Calculated properties

We ran HSEsol on CsBa$_{2}$BiCl$_{2}$ [P-3m1] and found that its computed least direct gap is 1.52 eV, its density is 4.72 g/cm³ and its energy above competing phases is 69 meV/atom.
When NaLi$_{2}$WO$_{3}$F$_{3}$ [P2$_{1}$/m] is calculated with r2SCAN+rVV10, the net moment is 0.0 μB per atom.
We ran r2SCAN+rVV10 on IrTe [P63/mmc] and found that its volume is 20 Å³ per atom. As measured, it has a volume of 18.09 Å³/atom (diffraction).
When Rh$_{2}$Sb [Pnma] is calculated with r2SCAN meta-GGA, the net moment is 0.0 μB per atom.